DFT results

With r2SCAN+D3(BJ)-ATM, we obtain for C17H15AsO4 (P1) a cell volume per atom of 10 Å3/atom.

With SevenNet-l3i5 (machine-learned potential), we obtain for CGaOY (P63mc) a formation energy from the elements of -1.4 eV/atom.

Calculations on Ni3Te4 (R-3m) (at 5 GPa) with HISS yield a calculated Eg of 0.0 eV.

Calculations on InGa3N4 (R3m) with r2SCAN yield a VRH shear modulus G of 88.20 GPa, a VRH-averaged elastic modulus E of 226.6 GPa, a stiffness matrix element C11 of 315.4 GPa, a stiffness matrix element C12 of 108.5 GPa and a stiffness matrix element C13 of 90.06 GPa.

With rVV10, we obtain for C10H12N2 (P21/c) (at 2 GPa) a reciprocal of the direction-averaged inverse hole effective mass of 1.565 m0.

With mBEEF, we obtain for BeCdSe3Zn (Imm2) (-2.4% uniaxial strain along [010]) a cell volume per atom of 22 Å3/atom.

With PBEsol, we obtain for Ag2O6PTa (C2/m) (remark: doubtful) a reciprocal of the direction-averaged inverse hole effective mass of 6.623 m0.

Calculations on F6NiSn2 (P-3) (spins alternating (0001) planes) with r2SCAN+rVV10 yield a cell volume per atom of 14 Å3/atom.

Calculations on β-CuCNS (R3m) (-3% biaxial strain in the (10-10) plane, other dimensions held) with PBEsol yield a strain energy per atom of 21.06 meV per atom and a mean in-plane stress σ∥ (positive = tensile) of -6.658 GPa.

With r2SCAN+D3(BJ), we obtain for C2INO (P-1) a ρ of 2.913 g/cm^3, an average nearest-neighbor distance ⟨dNN⟩ of 1.369 Å, a lattice parameter along the a axis of 4.098 Å, a b lattice parameter of 7.172 Å, a lattice parameter c of 7.342 Å and a first-shell ⟨d⟩ at the I site of 2.118 Å.

Calculations on C5N4 (R3c) (+1% biaxial strain in the (11-20) plane) with rev-vdW-DF2 yield an onset of the high-absorption region (α ≥ 10/μm) of 5.945 eV, a reflectance at 589 nm of 8.257 %, a refractive index at 589 nm of 1.806, an extinction coefficient at 589 nm of 0.000, a refractive index at 193 nm of 3.189 and an extinction coefficient at 193 nm of 0.779.

With r2SCAN, we obtain for BIn6P2Sb5 (R3m) a ρ of 5.320 g/cm^3, an average nearest-neighbor distance ⟨dNN⟩ of 2.610 Å, a lattice parameter along the a axis of 4.425 Å, a lattice parameter c of 75.69 Å and an average B-site bond length (4 nearest neighbors) of 2.436 Å.

Calculations on SbSeBr (P63mc) with HSE06+D3 yield a bulk elastic modulus of 19 GPa.

Calculations on In2Mg3O6 (R3m) with evGW@r2SCAN yield a calculated minimum direct energy gap of 3.882 eV.

Calculations on K2ZnSe2 (Ibam) with HSE06 yield a formation energy from the elements of -1.2 eV/atom.

Calculations on GaO8ScTa2 (Cm) with HSE06+BSE yield a binding energy Eb of the lowest-energy direct exciton of 1.177 eV, a first bright exciton energy EX of 5.005 eV and an index of refraction at 589 nm (excitons included) of 2.051.

Calculations on Ag2Al (Cmmm) (+1% uniaxial strain along [010]) with SevenNet-l3i5 (machine-learned potential) (remark: doubtful: it relaxed to a cell whose proportions differ from the given one's by over 8%) yield a strain energy per atom of 0.236 meV per atom and a σ_uniaxial (tensile > 0) of 0.439 GPa.

With HSE06, we obtain for Mo5Cu (C2/m) a calculated Eg of 0.0 eV.

With rVV10, we obtain for C10H4N2S2 (P-1) (-1% biaxial strain in the (010) plane) a cell volume per atom of 12 Å3/atom. Experiment gives unstrained C10H4N2S2 (P-1) a volume of 12.78 Å³/atom (173 K, diffraction).

Calculations on I3SbZn3 (Pm) with PBEsol (remark: without LO-TO splitting) yield a highest optical phonon frequency at Γ of 246 1/cm.

With EAM (force field), we obtain for AgPt2 (I4/mmm) a cell volume per atom of 15 Å3/atom.

Calculations on Ba2Cd4InSi3 (P-4m2) with r2SCAN yield a formation energy from the elements of -0.3 eV/atom.

With SevenNet-0 (machine-learned potential), we obtain for Ag2Al2STe3 (P1) (P1 order with 42% unlike pairs) a formation energy from the elements of -0.5 eV/atom.

With r2SCAN0, we obtain for Ag2Ba2InS2Se4Y (C2/m) (-0.75% uniaxial strain along [100]) a calculated Eg of 2.3 eV.

Calculations on CuLiO4S (I-4) with HSE06 yield a calculated minimum direct energy gap of 4.120 eV.

With LDA, we obtain for CdGaPTe (R3m) (remark: doubtful: it includes the strain energy of another functional's geometry) a formation energy from the elements of -0.2 eV/atom.

With r2SCAN, we obtain for La2Cu2AlInGa4 (Pmm2) a lattice parameter along the a axis of 4.297 Å, a b lattice parameter of 4.315 Å, a lattice parameter c of 10.73 Å, a ρ of 6.894 g/cm^3, an average nearest-neighbor distance ⟨dNN⟩ of 2.605 Å and a shortest bond length from Ga to its first coordination sphere of 2.399 Å.

Calculations on Au2CdGeS3Te (Cm) with MACE-MPA-0 (machine-learned potential) yield a formation energy from the elements of -0.2 eV/atom.

Calculations on CdMg3SeTe4Zn (Cm) with PBEsol yield an average Zn-site bond length (4 nearest neighbors) of 2.594 Å.

Calculations on Cl4In2RbTl (P2/m) with PET-OMat-S (machine-learned potential) yield a bulk elastic modulus of 17 GPa.

Calculations on CrCsH6MgRb (P3m1) (spins alternating (0001) planes) with HSEsol yield a largest on-site spin moment of 1.998 μ_B.

With PBEsol, we obtain for Mn2FePdNi2 (P3m1) a N(E) within ~0.2 eV of EF of 1.161 states/eV per atom, a spin polarization ratio near the Fermi energy of -19.08 % and a largest on-site spin moment of 3.299 μ_B.